Calculated properties

Formula  Symmetry  Case  Functional  Mean atomic volume [Å^3/atom]  experiment
TiSnO4  P63mc  -  rigid-ion Morse (force field)  26.0  -
CuAu-I Ga0.5Al0.5As  -  -  rSCAN  22.9  -
ordered Sn0.5Ge0.5  R-3m  -  GFN1-xTB (tight binding)  28.4  -
Ge4Si3C  Cm  -2.4% (001) biaxial strain  r2SCAN meta-GGA  18.1  -
ordered ReS1.5Te0.5  P3m1  -  PBE+D3(BJ)  18.7  -
Al3GaS4  I422  at 3 GPa  revPBE  20.1  -
Sr3Os2MnO9  Cmcm  -  PBE+U  13.4  -
PbCdSSe  P3m1  -  DFT (PBEsol)  24.5  -
Zr3Ag4Ge2  P-62m  -2% (0001) biaxial strain  PET-OMat-S (machine-learned potential)  18.6  -
LuScTi2O7  C2/c  -  DFT (PBEsol)  13.5  -
BaCo2As2  I4/mmm  -  MACE-MPA-0 (machine-learned potential)  20.2  -
CsI  Fm-3m  -  MACE-MPA-0+D3(BJ) (machine-learned potential)  55.4  CsI (Pm-3m): volume 47.62 Å³/atom (diffraction)
InAlO3  P63/mmc  -  PET-OMat-S (machine-learned potential)  11.2  -
SrAl2NbO6  R32  -  SevenNet-0 (machine-learned potential)  10.5  -
NbMoRuAu  F-43m  at 2 gigapascals  DFT (PBEsol)  15.9  -
Sr2ScNbO6  P4/mmm  -  MACE-MPA-0+D3(BJ) (machine-learned potential)  13.6  -
ZrTaGe2Si2  C2  -  DFT (PBEsol)  15.9  -
Sr2TiSnO6  Fm-3m  -2% biaxial strain in the (001) plane  rigid-ion Morse (force field)  12.4  -
MoGeSi  P4/mmm  -  DFT (PBEsol)  14.1  -
WO3  P-421m  +1.2% (001) biaxial strain  r2SCAN meta-GGA  14.1  unstrained WO3 (P21/c): volume 13.22 Å³/atom (diffraction)
Ta2NbWS8  P2/m  -  DFT (PBE)  19.4  -
ordered AlP0.5As0.5  P-4m2  -  GFN1-xTB (tight binding)  21.5  -
ordered Hg1.5Cd1.5Sb2  P-42m  at 6 gigapascals  DFT (PBEsol)  27.5  -
D022 ZrAl3  -  -  DFT (PBEsol)  17.3  -